Formula, Space group, Method, Cell volume per atom [Å3/atom], experiment
Ta, Im-3m, EAM (force field), 18.0, volume 18.06 Å³/atom (diffraction)